{"compound": "ZrCu₅Al₇", "space_group": "C2, No. 5", "system": "point defect Cu_Al× (next to 6 Al and 4 Cu), supercell of 26 atoms", "method": "HSE06 hybrid DFT", "D(E) averaged from about 0.4 eV below to about 0.4 eV above E_F [states/eV per atom]": 0.216}
{"compound": "SrMg₄AgZn₂", "space_group": "R3̄m, No. 166", "system": "point defect Au_Ag, 1/4 substitution", "method": "r2SCAN meta-GGA", "D(E) averaged from about 0.4 eV below to about 0.4 eV above E_F [states/eV per atom]": 0.392}
{"compound": "BaAuSn", "system": "thin (100)-oriented layer, ca. 10 Å thick, in the ordered crystal's own setting", "method": "r2SCAN meta-GGA", "remark": "doubtful", "WF [eV]": 2.98}
{"compound": "SrMg₉Pd₃", "space_group": "P1̄, No. 2", "method": "vdW-DF-cx", "D(E) averaged from about 0.4 eV below to about 0.4 eV above E_F [states/eV per atom]": 0.441}
{"compound": "TiWMoAl", "space_group": "F-43m", "system": "(110) surface, 6.6 Å film", "method": "HSE06 hybrid DFT", "calculated band gap [eV]": 0.00}
{"compound": "PbSnS₂", "space_group": "C2/m, No. 12", "system": "point defect Va_Sn× (site 3 of 3), relative to the pure elements, supercell of 48 atoms", "method": "optB88-vdW", "remark": "doubtful: it includes the strain energy of another functional's geometry", "ΔE_f [eV]": 1.33}
{"compound": "Ta2Nb2Mn", "space_group": "I4/mmm", "system": "(001) surface, 8.1 Å film", "method": "HSE06 hybrid DFT", "calculated band gap [eV]": 0.00}
{"compound": "rutile tin dioxide", "space_group": "P4₂/mnm, No. 136", "experiment": "band gap = 3.5 eV (n-type electrode)", "method": "revTPSS", "calculated width of the largest electronic gap close to E_F [eV]": 1.216, "calculated E_LUMO − E_HOMO [eV]": 1.216}
{"compound": "Hf8C3As2N3", "space_group": "P-3m1", "method": "r2SCAN meta-GGA", "D(E) averaged from about 0.4 eV below to about 0.4 eV above E_F [states/eV per atom]": 0.231}
{"compound": "Ti₂NSb", "space_group": "P6₃/mmc, No. 194", "system": "(112̄0) facet, 8.0-Å-thick slab", "method": "DFT-LDA", "WF [eV]": 4.10}
{"compound": "Ca3Al2Si2", "space_group": "Immm", "system": "(010) surface, 11.1 Å film", "method": "r2SCAN meta-GGA", "WF [eV]": 3.48}
{"compound": "Ca₂Cu₃Ga₂", "space_group": "C2/m, No. 12", "method": "r2SCAN meta-GGA", "lattice constant a [Å]": 10.76, "unit-cell parameter b [Å]": 4.026, "c [Å]": 6.915}
{"compound": "Y₄SiSb₂", "space_group": "I4̄2d, No. 122", "system": "point defect Hf_Y, 1/16 substitution", "method": "r2SCAN-L", "remark": "doubtful: it includes the strain energy of another functional's geometry", "energy of substitution [eV]": 1.34}
{"compound": "ZrRuPdGa", "space_group": "I-4m2", "method": "r2SCAN+D3(BJ)-ATM", "calculated band gap [eV]": 0.00}
{"compound": "ZrGa₂Al₃", "system": "thin (001)-oriented layer, ca. 12 Å thick, in the ordered crystal's own setting", "method": "HISS", "D(E) averaged from about 0.2 eV below to about 0.2 eV above E_F [states/eV per atom]": 0.254}
{"compound": "SrCaF₂", "space_group": "R3̄m, No. 166", "system": "point defect O_F, 6.25% O-doped", "method": "HISS", "remark": "doubtful: the average over energy may be far from the value at the Fermi level itself, and can even change the other way", "D(E) averaged from about 0.4 eV below to about 0.4 eV above E_F [states/eV per atom]": 0.204}
{"compound": "B2 nickel monoaluminide", "system": "substitutional vanadium impurity at the Ni site, 1/16 substitution", "method": "PBEsol+DMFT", "maximum long-time d-shell magnetic moment in the paramagnetic phase [Bohr magnetons]": 1.905, "largest instantaneous d-shell magnetic moment [Bohr magnetons]": 2.582}
{"compound": "Zr₂Ir₂CoNiAl₂", "space_group": "P4̄m2, No. 115", "system": "point defect Va_Co×, supercell of 32 atoms", "method": "DFT (PBEsol)", "D(E) averaged from about 0.4 eV below to about 0.4 eV above E_F [states/eV per atom]": 0.512, "spin polarization near the Fermi level [%]": 7.97, "largest single-site spin moment (m_max) [Bohr magnetons]": 1.041}
{"compound": "ScAuGa", "space_group": "P63/mmc", "system": "(11-20) surface, 6.6 Å film", "method": "HSE06 hybrid DFT", "remark": "doubtful", "D(E) averaged from about 0.2 eV below to about 0.2 eV above E_F [states/eV per atom]": 0.580}
{"compound": "Hf2Ta3Nb3C8", "space_group": "C2/m", "system": "N substituting for C (next to 1 Hf, 2 Nb and 3 Ta), 12.5% N", "method": "HSE06 hybrid DFT", "D(E) averaged from about 0.4 eV below to about 0.4 eV above E_F [states/eV per atom]": 0.236}
{"compound": "Ga2SeS", "space_group": "Pm", "system": "sheet, 2 layers", "method": "r2SCAN+D3(BJ)", "remark": "doubtful", "directional harmonic mean hole mass ⟨1/m_h*⟩⁻¹ [m_e]": 4.105}
{"compound": "Mg₂YAu₂", "space_group": "I4/mmm, No. 139", "method": "r2SCAN meta-GGA", "E_form [eV/atom]": -0.67}
{"compound": "BaAu₃Si", "space_group": "I4mm, No. 107", "system": "point defect Pt_Au (9-fold site), 1/15 substitution", "method": "r2SCAN+SOC", "remark": "doubtful: it includes the strain energy of another functional's geometry", "energy of substitution [eV]": -0.20}
{"compound": "NbPd₂Al₃", "space_group": "P4/mmm, No. 123", "method": "r2SCAN meta-GGA", "lattice constant a [Å]": 2.961, "c [Å]": 10.27, "mass per unit volume [g/cc]": 7.129, "average nearest-neighbor distance [Å]": 2.660, "minimum atomic pair distance r_min [Å]": 2.613}
{"compound": "FePtCu₂", "space_group": "I4̄m2, No. 119", "system": "point defect Pt_Cu× (site 1 of 2), supercell of 32 atoms", "method": "r2SCAN meta-GGA", "remark": "doubtful", "net spin magnetisation per cell [Bohr magnetons]": 29.27}
{"compound": "IrRh₂In₄", "space_group": "R3̄m, No. 166", "system": "(101̄1) facet, 11.5-Å-thick slab", "method": "MACE-MPA-0 (machine-learned potential)", "γ_surf [J/m^2]": 1.08}
{"compound": "SrCa₃Ag₄", "space_group": "Pmm2, No. 25", "system": "point defect Va_Ag× (next to 2 Ag, 5 Ca and 2 Sr), supercell of 32 atoms", "method": "DFT (PBEsol)", "D(E) averaged from about 0.4 eV below to about 0.4 eV above E_F [states/eV per atom]": 0.581}
{"compound": "W4SiSe7", "space_group": "Cm", "system": "far pair", "method": "PET-OMat-S (machine-learned potential)", "remark": "doubtful: it includes the strain energy of another functional's geometry", "binding energy E_b of the defect pair (negative for attraction) [eV]": -0.127}
{"compound": "BaSnO₃ (barium stannate)", "space_group": "Imma, No. 74", "system": "point defect Na_Ba, 1/6 substitution", "experiment": "undoped BaSnO3 (cubic perovskite, Pm-3m): band gap = 3.17 eV (single crystal, 5 K, optical absorption)", "method": "HSE06 hybrid DFT", "calculated width of the largest electronic gap close to E_F [eV]": 2.700, "calculated E_LUMO − E_HOMO [eV]": 0.000}
{"compound": "GaAl₂As₃", "space_group": "Pm, No. 6", "method": "GFN1-xTB (tight binding)", "bulk modulus [GPa]": 63}
{"compound": "MgSnP", "system": "thin (101̄1)-oriented layer, ~8 Å thick, indexed on the ordered crystal's axes, outermost Sn replaced by Si", "method": "r2SCAN meta-GGA", "WF [eV]": 4.75}
{"compound": "In₂GaP₂Sb", "space_group": "Cm, No. 8", "method": "HSE06 hybrid DFT", "minimum atomic pair distance r_min [Å]": 2.368}